Simulation summary

MEAM (force field) gives Mn2FeNi in #123 an average volume per atom of 12 Å3/atom. PBE gives ordered In1.5Al0.5O3 in #8 an electron band mass of 0.19 mₑ. PBEsol predicts that ordered Ge0.75Si0.25 in #186 ((0001)-plane biaxial strain: -1.6%) has a strain energy per atom of 6.917 meV/atom and a ⟨σ_∥⟩ (tension positive) of -3.183 GPa. MACE-MPA-0+D3(BJ) (machine-learned potential) gives MgCd2SnO4 in Amm2 (remark: doubtful: it relaxed to a cell whose proportions differ from the given one's by over 8%) a bulk elastic modulus of 76 GPa. GLLB-SC gives Cd3SSe2 in R3 (+1% biaxial strain in the (0001) plane) a hole eff. mass (directional harmonic avg.) of 0.311 mₑ. HSEsol predicts that ordered Sn0.5Si0.5O2 in #65 (lattice fixed to that of SnGeO4) has a theoretical energy gap of 2.9 eV. PBE+U gives LuZn4FeO7 in P63/mmc an average volume per atom of 13 Å3/atom. SevenNet-0 (machine-learned potential) gives PdNi6AuIn4 in #25 ((001)-plane biaxial strain: +1.6%) an average volume per atom of 17 Å3/atom. PET-OMat-S (machine-learned potential) gives Ba3Sr3Mn2N6 in P-6 (+3% biaxial strain in the (0001) plane) an average volume per atom of 23 Å3/atom. In experiments on unstrained HfO2 (P21/c), the volume is 11.53 Å³/atom (diffraction). PET-MAD-S 1.6+D3(BJ) (machine-learned potential) predicts that polar orthorhombic HfO2 in #29 (uniaxially strained by -0.8% along [010]) has an average volume per atom of 11 Å3/atom. MACE-MPA-0 (machine-learned potential) predicts that AlW in #65 has a frequency of the lowest Γ-point optical mode (negative values denote imaginary frequencies) of 80.55 1/cm. SevenNet-0+D3(BJ) (machine-learned potential) gives PbCd5S3Se3 in #8 (+0.75% [100]/[010] shear strain) a strain energy per atom of 0.018 meV/atom and a shear stress component of 0.031 GPa. PBE gives an atomically thin sheet of LaTe3 (+0.5% in-plane biaxial strain) a strain energy per atom of 0.716 meV/atom and an average in-plane stress (tensile positive) of 0.807 N/m. Experimentally, LaNi2Si (R-3m) has a volume of 17.63 Å³/atom (293 K, diffraction). PBE predicts that LaNi2Si in R-3m has an average volume per atom of 18 Å3/atom. As measured, CdSe (F-43m) has a band gap of 1.7 eV (zincblende, 300 K). GW (G₀W₀@PBE) predicts that zinc-blende CdSe has a theoretical smallest valence-to-conduction band gap at the same k-point of 1.297 eV. MACE-MPA-0 (machine-learned potential) predicts that Ge2SiN4 in #74 (+3.6% [001]/[100] shear strain) has a strain energy per atom of 8.748 meV/atom and a shear stress component of 8.172 GPa. LDA predicts that an atomically thin sheet of GaS (lattice fixed to that of GaSe) has an electron affinity of 4.6 eV. r2SCAN+rVV10 gives SnPd4Te5Se5 in #156 (uniaxially strained by -2.25% along [1-100]) an average volume per atom of 23 Å3/atom. r2SCAN gives Rb2PtF6 in P-3m1 (remark: without LO-TO splitting) a maximum zone-center phonon frequency (no LO-TO splitting) of 586 1/cm. PBE predicts that Cd2ZnSeTe2 in #156 ((0001)-plane biaxial strain: +1.5%) has an average volume per atom of 33 Å3/atom. PBEsol gives PbF2 in #92 (remark: doubtful) a hole eff. mass (directional harmonic avg.) of 2.929 mₑ. PBE gives SnSi2O6 in #5 ((001)-plane biaxial strain: -2.4%) an average volume per atom of 14 Å3/atom. PBEsol gives Sr2HfTiO6 in Amm2 (+1.2% uniaxial strain along [100]) (remark: doubtful) a hole eff. mass (directional harmonic avg.) of 1.478 mₑ. In experiments on unstrained SrCoO3 (cubic perovskite, Pm-3m), the ordered moment is 2.1 μB (polycrystal, for Co, electrochemical synthesis). LAK gives cubic perovskite SrCoO3 ((001)-plane biaxial strain: +1%) a density of electronic states g(E) within roughly 0.2 eV on either side of the Fermi level of 0.503 states/eV per atom, a spin polarization P close to the Fermi level of -60.59 % and a maximum site-projected spin moment of 2.546 μ_B. r2SCAN gives an atomically thin sheet of ordered PbS0.5Se0.5 (-1% in-plane uniaxial strain perpendicular to the shortest lattice vector) a theoretical smallest valence-to-conduction band gap at the same k-point of 1.836 eV. r2SCAN+D3(BJ) predicts that ordered GaTe0.25Se0.75 in #164 (P-3m1 ordering, 0% unlike pairs) has a crystallographic density D_x of 5.150 g/cc, a mean nearest-neighbour distance of 2.470 Å, a lattice parameter a of 3.837 Å and a lattice parameter c of 32.55 Å. PBE gives InGa3As2Sb2 in #35 a bulk elastic modulus of 48 GPa. PBEsol gives Mg3PH3 in #221 an average volume per atom of 16 Å3/atom. SCAN gives TaVN2 in #187 (under 3 GPa) an average volume per atom of 10 Å3/atom. PBEsol gives Zr2GeSiS2 in #115 ((001)-plane biaxial strain: -1.6%) a strain energy per atom of 8.548 meV/atom and a ⟨σ_∥⟩ (tension positive) of -5.166 GPa. PBEsol gives Tl2OsCl3Br3 in Fmm2 (+3.6% biaxial strain in the (001) plane) a lattice parameter a of 9.952 Å, a lattice constant b of 10.42 Å, a lattice parameter c of 9.499 Å, a crystallographic density D_x of 6.374 g/cc, a mean nearest-neighbour distance of 2.613 Å and a distance from osmium to the closest atom in its first coordination shell of 2.314 Å. PET-MAD-S 1.6 (machine-learned potential) predicts that ordered K0.5Na1.5Ga3 in #107 ((001)-plane biaxial strain: -1.5%) has a strain energy per atom of 3.099 meV/atom and a ⟨σ_∥⟩ (tension positive) of -1.401 GPa.